Calculated properties

formula  space group  case  theory  remark  result  experimental value
tetragonal strontium titanium oxide  I4/mcm  -  PBE  -  cell volume per atom 12.2 Å^3/atom  volume = 11.84 Å³/atom (diffraction)
In2TeS  Fmmm  +1% biaxial strain in the (010) plane  r2SCAN  -  strain energy per atom 1.050 meV/atom; average in-plane stress (tensile positive) 0.583 GPa  -
Sn3S4Se2  P-3m1  P-3m1 order with 33% unlike pairs  PBE+D3(BJ)  -  relative energy taking the P-3m1 atomic ordering with 17% unlike-species pairs as zero 2.513 meV/atom  -
Sn2NiPd  Pmn21  -  PBEsol  -  mean density of states in a window of roughly ±0.2 eV centred on E_F 0.274 states/eV per atom  -
Pd2Pt3Fe  Pmmm  on the lattice of FePt3Ni2  WC  doubtful: the average over energy may be far from the value at the Fermi level itself, and can even change the other way  mean density of states in a window of roughly ±0.4 eV centred on E_F 1.085 states/eV per atom; spin polarization near the Fermi level -8.78 %  -
FeMn4Ge3  P-31m  -  PBE  -  theoretical E_CBM − E_VBM over the mesh k-points only (may exceed the true E_g, taken as 0 if below 0.1 eV) 0.00 eV  -
ZnSn2O3  -  nanosheet, +4% biaxial strain in its plane  PBEsol  -  CBM depth below vacuum 2.94 eV  -
TiVO4  I-4m2  +1.2% biaxial strain in the (001) plane  PBE  -  cell volume per atom 11.4 Å^3/atom  -
V2Ti3ZrN6  Pmm2  +0.8% biaxial strain in the (001) plane  PBE  -  mean density of states in a window of roughly ±0.4 eV centred on E_F 0.588 states/eV per atom  -
SiP2O7 (silicon pyrophosphate)  P63/m  -  LDA  -  ΔH_f -2.61 eV/atom  -
La2Li2Si3O10  I4/mmm  -  mBJ  -  m_e* 2.60 mₑ  -
NiFe2  P-3m1  -  MACE-MPA-0 (machine-learned potential)  -  total energy with respect to the I4/mmm structure 62.01 meV/atom  -
NbSnLaKO6  F-43m  at 2.5 GPa  PBEsol  -  mean density of states in a window of roughly ±0.2 eV centred on E_F 0.638 states/eV per atom  -
PbSiGe2  R3m  +2.4% uniaxial strain along [0001], other dimensions held  LAK  -  mean density of states in a window of roughly ±0.2 eV centred on E_F 0.134 states/eV per atom  -
ilmenite nickel titanium oxide  -  +2.4% uniaxial strain along [1-100]  rigid-ion Morse (force field)  -  strain energy per atom 4.625 meV/atom; axial stress under uniaxial loading (tensile positive) 5.848 GPa  -
ZrWSe2Te2  P3m1  -  PBEsol  doubtful: it includes the strain energy of another functional's geometry  ΔH_f -0.57 eV/atom  -
V6Na3N11  P4bm  -  r2SCAN+D3(BJ)  -  theoretical energy band gap 1.04 eV  -
Mo2SSe3  P3m1  -  LDA  -  theoretical smallest valence-to-conduction band gap at the same k-point 1.194 eV  -
TiMoRu3Ir3  P4mm  -  rSCAN  doubtful: it includes the strain energy of another functional's geometry  ΔH_f -0.35 eV/atom  -
In3GaO6  Cm  -  PBE  -  cell volume per atom 13.3 Å^3/atom  -
CdCu3O4  Pm  at 15 GPa  PBEsol  -  total density of states (TDOS) at E_F 0.836 states/eV per atom  -
VMoN2  P-6m2  +2% biaxial strain in the (0001) plane  MACE-MPA-0 (machine-learned potential)  -  cell volume per atom 9.7 Å^3/atom  -
Al4P3As  P-4m2  +2.25% biaxial strain in the (001) plane, other dimensions held  HSE06@PBE  -  theoretical smallest valence-to-conduction band gap at the same k-point 2.194 eV  -
MoVZrSi6  P2  +1.6% biaxial strain in the (001) plane  RPBE  -  theoretical energy band gap 0.00 eV  -
NbRbS3  Amm2  -  PBE0  -  theoretical smallest valence-to-conduction band gap at the same k-point 2.424 eV  -
AgLi2F6  P42/mnm  -  PBEsol  -  ΔH_f -1.82 eV/atom  -
Zn4S3Te  Cm  at 8 GPa  PBE  -  distance from S to its farthest first-shell neighbor 2.338 Å; relative volume change -10.09 %  -
chalcopyrite TlCuSe2  -  -1.5% biaxial strain in the (110) plane  PBEsol  -  cell volume per atom 24.8 Å^3/atom  unstrained TlCuSe2 (I-42d): volume = 24.81 Å³/atom (diffraction)
PtZrS4  P2/m  -  rev-vdW-DF2  -  m_e* 0.43 mₑ  -
CaCl2-type CaBr2  Pnnm  -  PBEsol  -  distance from Ca to its farthest first-shell neighbor 2.891 Å  -
Sr2Mn2O5  P4/mmm  started as Cmmm  PBEsol  not the ground state  D_calc 5.531 g/cm³; mean nearest-neighbor separation 2.053 Å; lattice constant a 5.431 Å; cell length c 3.716 Å; shortest distance between manganese and a neighbouring atom 1.858 Å  -
Pb2NbSnO6  P4/mmm  -  LAK  -  mean density of states in a window of roughly ±0.2 eV centred on E_F 0.368 states/eV per atom  -